Task: estimate the SCAN+rVV10 result for monoclinic ordered Sr$_{0.5}$Ca$_{0.5}$Se$_{2}$ [#13].
Answer: volume 28.3 Å³/atom

Task: estimate the PBEsol result for orthorhombic MoW$_{2}$N$_{6}$ [#21] (at 1.5 GPa).
Answer: volume 20.4 Å³/atom

Task: estimate the r2SCAN+D3(BJ) result for trigonal Hf$_{2}$TiSSe$_{5}$ [#156].
Answer: volume 23.7 Å³/atom

Task: estimate the PET-OMat-S (machine-learned potential) result for cubic HfMnCoGe [#216].
Answer: volume 13.5 Å³/atom

Task: estimate the HSEsol result for ZrSi2-type HfSi$_{2}$.
Answer: volume 15.9 Å³/atom
In the lab, it shows a volume of 16.23 Å³/atom (diffraction).

Q: What does r2SCAN give for hexagonal TiSiC$_{2}$ [#186] ((10$\bar{1}$0) biaxial strain, ε = -1.5%)?
A: The volume is 11.5 Å³/atom.

Q: What does r2SCAN+D3(BJ) give for monoclinic W$_{3}$MoSO$_{7}$ [#6]?
A: The volume is 12.4 Å³/atom.

Q: What does PET-OMat-S (machine-learned potential) give for CaSnAs2 [I-42d]?
A: The volume is 30.9 Å³/atom.

Task: estimate the r2SCAN result for orthorhombic ordered TiP$_{0.25}$Sb$_{0.75}$ [#65].
Answer: volume 20.1 Å³/atom

Q: What does r2SCAN+rVV10+SOC give for trigonal MgCd$_{2}$Hg$_{3}$Te$_{6}$ [#156]?
A: The volume is 34.3 Å³/atom.

Task: estimate the r2SCAN+D3(BJ) result for trigonal Sr$_{2}$CN$_{2}$F$_{2}$ [#164].
Answer: volume 16.6 Å³/atom

Q: What does PBEsol give for cubic CaLi [#221]?
A: The volume is 30.6 Å³/atom.

Q: What does r2SCAN give for cubic CeO$_{2}$ (uniaxial strain ε = +1.6% along [110])?
A: The volume is 13.4 Å³/atom.
When unstrained CeO2 (Fm-3m) is measured, the volume is 13.18 Å³/atom (298 K, diffraction).

Q: What does r2SCAN give for tetragonal Ca$_{4}$GeTe$_{5}$ [#139]?
A: The volume is 31.5 Å³/atom.

Task: estimate the rigid-ion Morse (force field) result for Ba2ZrSnO6 [Fm-3m] (at 4 GPa).
Answer: volume 14.1 Å³/atom

Q: What does PET-MAD-S 1.6 (machine-learned potential) give for In3GaP2As2 [P3m1]?
A: The volume is 25.7 Å³/atom.

Q: What does HSE06 give for CdPb4Te5 [I4/mmm]?
A: The volume is 33.4 Å³/atom.

Q: What does PBEsol give for monoclinic CsZnInBr$_{2}$Cl$_{4}$ [#5]?
A: The volume is 32.5 Å³/atom.

Q: What does r2SCAN give for orthorhombic TaGa$_{3}$ [#69]?
A: The volume is 15.6 Å³/atom.
Experimentally, TaGa3 (I4/mmm) has a volume of 16.05 Å³/atom (diffraction).

Q: What does HISS give for monoclinic Sr$_{4}$GeTeI$_{2}$ [#10] (uniaxial strain ε = +1.5% along [100])?
A: The volume is 39.2 Å³/atom.

Q: What does PBEsol give for tetragonal ordered GaP$_{0.8}$As$_{0.2}$ [#119]?
A: The volume is 20.6 Å³/atom.

Q: What does HSE06 give for Sr2CuInO3S [P4/nmm] (-0.8% biaxial strain in the (001) plane)?
A: The volume is 16.1 Å³/atom.

Task: estimate the PBEsol result for tetragonal ordered LiMg$_{0.5}$Zn$_{0.5}$Sb [#115].
Answer: volume 22.5 Å³/atom

Task: estimate the r2SCAN result for orthorhombic W$_{2}$Ru$_{5}$Al [#38].
Answer: volume 14.1 Å³/atom

Q: What does Stillinger-Weber (force field) give for trigonal Hg$_{6}$Se$_{5}$Te [#156]?
A: The volume is 29.0 Å³/atom.

Task: estimate the r2SCAN result for orthorhombic WMoRu$_{5}$Ir [#38].
Answer: volume 14.1 Å³/atom

Task: estimate the SevenNet-0+D3(BJ) (machine-learned potential) result for hexagonal CdHOBr [#186] ((0001) biaxial strain, ε = +1.5%).
Answer: volume 16.6 Å³/atom

Task: estimate the vdW-DF3-opt1 result for orthorhombic Ga$_{2}$SSe$_{2}$ [#44].
Answer: volume 23.4 Å³/atom

Q: What does PBEsol give for tetragonal Ga$_{2}$Te$_{5}$ [#87] (uniaxial strain ε = +2.4% along [001])?
A: The volume is 30.6 Å³/atom.

Q: What does LAK give for rhombohedral Sc$_{2}$AsTe [#166]?
A: The volume is 23.8 Å³/atom.

Q: What does PBEsol give for tetragonal ordered In$_{0.2}$Ga$_{0.4}$Al$_{0.4}$Sb [#119]?
A: The volume is 30.0 Å³/atom.

Q: What does PET-OMat-S (machine-learned potential) give for W2CoCu [Pmm2]?
A: The volume is 13.6 Å³/atom.